Simulation summary

formula  symmetry  observed  theory  result
D03 tricopper antimonide  -  -  r2SCAN  root-mean-square Fermi speed ⟨v_F²⟩^(1/2) 7.22 10⁵ m/s
In2ZrOF4  Pnma  -  r2SCAN+rVV10  ΔHf -2.85 eV atom⁻¹
monoclinic NbTe2Se  P21/m  -  r2SCAN+rVV10  ΔHf -0.51 eV atom⁻¹
Mg2RuH2  I4/mmm  -  r2SCAN  mass per unit volume 4.50 g/cm3; energy relative to competing phases 28 meV/atom; cohesive energy Ec 3.16 eV atom⁻¹
Ca2P2Se6  P21/c  -  HSE06  calculated minimum vertical gap between the valence and conduction bands 3.19 eV
sulvanite VCu3S4  -  optical gap 1.3 eV (at an unstated temperature, by infrared absorption)  DD-r2SCANH with spin-orbit coupling  calculated bandgap energy 2.12 eV
Hg2O  P21/c  -  r2SCAN  magnetization M 0.00 Bohr magnetons per atom
monoclinic RhCs3ClF5  C2/m  -  r2SCAN+rVV10  mass per unit volume 4.66 g/cm3; energy relative to competing phases 3 meV/atom; cohesive energy Ec 3.90 eV atom⁻¹